First-principles data

Crystal  Symmetry  System  Method  Remark  Highest zone-center phonon frequency [cm⁻¹]  observed
ordered Ge0.75Si0.25  No. 115  ε_[001] = +1%, uniaxial  PET-OMat-S (machine-learned potential)  without LO-TO splitting  383  -
2H-SnS2  No. 164  +2% strain along [1-100], no Poisson relaxation  PBEsol+D3  without LO-TO splitting  332  unstrained SnS2 (P-3m1): highest zone-centre phonon = 339 cm⁻¹ (single crystal, room-temperature far-infrared reflectivity)
IrMo2Al  No. 123  -  GGA-PBEsol  without LO-TO splitting  362  -
ordered Cd0.5Zn0.5Se0.5Te0.5  No. 156  ε_[11-20] = +1.6%, uniaxial  GGA-PBEsol  without LO-TO splitting  203  -
NbRe  No. 65  -  GGA-PBE  without LO-TO splitting  234  -
rammelsbergite (NiAs2)  Pnnm  +3.6% uniaxial strain along [010]  PET-OMat-S (machine-learned potential)  without LO-TO splitting  266  -
ordered Cd0.5Zn0.5Se  No. 160  +2% (0001) biaxial strain, out-of-plane dimension fixed  vdW-DF-cx  without LO-TO splitting  208  -
As2Te3  -  sheet, +1.6% biaxial strain in its plane  CHGNet 0.3.0 (machine-learned potential)  without LO-TO splitting  195  -
Ba2PbTi3O9  No. 123  -  GGA-PBEsol  without LO-TO splitting  699  -
ordered Cd0.5Zn0.5S0.5Se0.5  No. 156  4 GPa  MACE-MPA-0+D3(BJ) (machine-learned potential)  without LO-TO splitting  302  -
cubic NbN  -  -  r²SCAN  without LO-TO splitting  385  -
BiSbSeTe2  No. 160  6 GPa  PBE+D3  without LO-TO splitting  184  -
Li2NiHfS4  No. 10  -  PET-OMat-S (machine-learned potential)  without LO-TO splitting  396  -
PtSe2  -  sheet, on the lattice of HfSe2  GGA-PBEsol  without LO-TO splitting  231  -
HfN  P63/mmc  +1.6% uniaxial strain along [0001]  GGA-PBE  without LO-TO splitting  612  -
CaLiAs  No. 189  -  PET-OMAD-S (machine-learned potential)  without LO-TO splitting  379  -